Computed values

tetragonal intermetallic Ba6CdAu in I4/mmm, no. 139 | DFT-PBEsol | atomic volume 45.1 Å^3/atom
rhombohedral intermetallic SrMgPt4Sn2 in R-3m, no. 166, uniaxial [0001] strain of +0.5% | DFT-r2SCAN | atomic volume 20.3 Å^3/atom
triclinic BiSn2Zn2AsSb2 in P1, no. 1 | SevenNet-l3i5 (machine-learned potential) | atomic volume 31.7 Å^3/atom
cubic intermetallic PdAl2 in Fm-3m, no. 225, pressure: 4 GPa | DFT-PBEsol | atomic volume 16.5 Å^3/atom
CO2 in P42/mnm | PET-OMAD-S+D3(BJ) (machine-learned potential) | atomic volume 14.8 Å^3/atom [experiment: CO2 (Pa-3): volume = 14.82 Å³/atom (150 K, diffraction)]
monoclinic intermetallic Ba2Au2Zn in C2/m, no. 12, +0.8% equibiaxial strain in (001) | PET-OMAD-S (machine-learned potential) | atomic volume 29.4 Å^3/atom
monoclinic strontium copper tungstate (Sr2CuWO6) in C2/m, no. 12 | DFT-PBEsol | atomic volume 12.4 Å^3/atom [experiment: Sr2CuWO6 (I4/m): volume = 12.32 Å³/atom (diffraction)]
montroydite (HgO) in Pnma | r2SCAN+D3(BJ) | atomic volume 16.2 Å^3/atom [experiment: volume = 16.07 Å³/atom (diffraction)]
cubic La2PAs in Fd-3m, no. 227 | DFT-PBEsol | atomic volume 27.6 Å^3/atom
orthorhombic carbon ditelluride (CTe2) in Pbcn, no. 60, +1.6% equibiaxial strain in (001) | rVV10 | atomic volume 34.3 Å^3/atom
monoclinic Se2S in P2_1, no. 4 | DFT (LDA) (remark: doubtful: it relaxed to a cell whose proportions differ from the given one's by over 8%) | atomic volume 22.6 Å^3/atom
Fe7Sn in I4/mmm | PET-OMat-S (machine-learned potential) | atomic volume 12.6 Å^3/atom